Simulation summary

Q: What does r2SCAN+rVV10 give for As3ScW (Pbcm, no. 57)?
A: The volume is 18.2 Å³/atom.

Q: What does r2SCAN+rVV10 give for BiGaO2(CO3) (Cmcm)?
A: The volume is 11.9 Å³/atom.

Task: estimate the r2SCAN meta-GGA result for O3OsTl (R-3, no. 148).
Answer: volume 17.7 Å³/atom

Task: estimate the r2SCAN meta-GGA result for AlNi2O4 (P4332, no. 212).
Answer: volume 9.5 Å³/atom

Task: estimate the r2SCAN meta-GGA result for La2MnN2 (I4/mmm).
Answer: volume 18.1 Å³/atom

When MnSi (P213) is measured, the volume is 11.82 Å³/atom (diffraction).
Q: What does r2SCAN meta-GGA give for manganese monosilicide (Pm-3m, no. 221) (nonmagnetic calculation)?
A: The volume is 10.6 Å³/atom.

Q: What does r2SCAN meta-GGA give for CFe2Ho2Sn2 (C2/m, no. 12) (nonmagnetic calculation)?
A: The volume is 18.3 Å³/atom.

As measured, Mo2N (I41/amd) has a volume of 11.76 Å³/atom (diffraction).
Task: estimate the r2SCAN meta-GGA result for Mo2N (Pmmn).
Answer: volume 11.9 Å³/atom

Task: estimate the r2SCAN+rVV10 result for AsPZr (Pnma, no. 62).
Answer: volume 17.8 Å³/atom

Q: What does r2SCAN+rVV10 give for P3Re2RuZn2 (P21/m, no. 11)?
A: The volume is 14.7 Å³/atom.

Task: estimate the r2SCAN meta-GGA result for Al5Be11Co10 (P4/mmm, no. 123).
Answer: volume 9.5 Å³/atom

Q: What does r2SCAN meta-GGA give for copper zirconate (P-1, no. 2)?
A: The volume is 11.4 Å³/atom.

Q: What does r2SCAN meta-GGA give for Ge6Nb (P-1, no. 2)?
A: The volume is 20.3 Å³/atom.

Q: What does r2SCAN meta-GGA give for CrMn2S3 (Ibam, no. 72)?
A: The volume is 20.0 Å³/atom.

Q: What does vdW-DF3-opt2 give for CuSSbTe (Pnma, no. 62)?
A: The volume is 24.9 Å³/atom.

Q: What does r2SCANh give for O7Sr3Zr2 (I4/mmm, no. 139)?
A: The volume is 14.9 Å³/atom.